First-principles data

crystal  symmetry  theory  result  observed
Ca5Rh2Au  I4/mcm  DFT-r2SCAN  reflectivity at 450 nm 51 %; reflectivity at 550 nm 52 %; reflectivity at 633 nm 54 %; reflectivity at 650 nm 54 %  -
C3H10CuO8  P-1  r2SCAN+rVV10  occupation n_2p per O atom 4.9; barycentre of the filled part of the O 2p band referenced to the valence band edge Ev -4.56 eV  -
HfTiRh2Bi2  Pm  DFT-r2SCAN  mean Hf Bader volume 15.3 Å³; mean Ti Bader volume 12.0 Å³; mean Rh Bader volume 22.4 Å³; mean Bi Bader volume 26.7 Å³  -
ZrNb3Ga2C2  P3m1  DFT-r2SCAN  bulk modulus 175 GPa  -
NdNi2Ge2  I4/mmm  DFT-r2SCAN  abs(CQ) for Ge 42.7 MHz; Ge NQR frequency ν_NQR (highest line) 7.12 MHz  -
Ge2ON2  Cmc21  DFT-r2SCAN  mean Ge Bader volume 8.5 Å³; mean O Bader volume 15.7 Å³; mean N Bader volume 16.4 Å³  -
Au2Zn4Sn  P42/mnm  DFT-r2SCAN  intraband plasma frequency 5.65 eV; Fermi velocity vF (rms) 8.32 ×10⁵ m/s; ρ·λ 13.9 ×10⁻¹⁶ Ω m²; lowest plasma frequency ωp 5.54 eV; ħω_p (max) 5.87 eV; ρ × λ (best axis) 12.9 ×10⁻¹⁶ Ω m²  -
Rb2K3NaCl6  C2/m  r2SCAN+rVV10  average volume per atom 30.5 Å3/atom  -
BaAu2O4  I41/a  DFT-r2SCAN  average volume per atom 15.4 Å3/atom  volume = 15.14 Å³/atom (diffraction)
KNa2Tl3Cl6  C2/m  r2SCAN+rVV10  electron DOS effective mass 1.5 mₑ; effective density of states at the conduction band edge at 300 K 4.7e+19 per cm³; splitting between the lowest and second-lowest conduction bands 0.26 eV; effective hole mass 1.4 mₑ; density-of-states mass md* for holes 1.6 mₑ; effective density of states in the valence band at 300 K 5e+19 per cm³  -
Sr2ZrMoO6  P21/c  r2SCAN+U  maximum spin moment within an atomic sphere 1.09 Bohr magnetons; E(best non-AM order) − E(best AM order) -21 meV per magnetic atom  -
MgCdSe2  Pc  r2SCAN+rVV10  mean Mg Bader volume 6.9 Å³; mean Cd Bader volume 21.3 Å³; mean Se Bader volume 37.9 Å³  -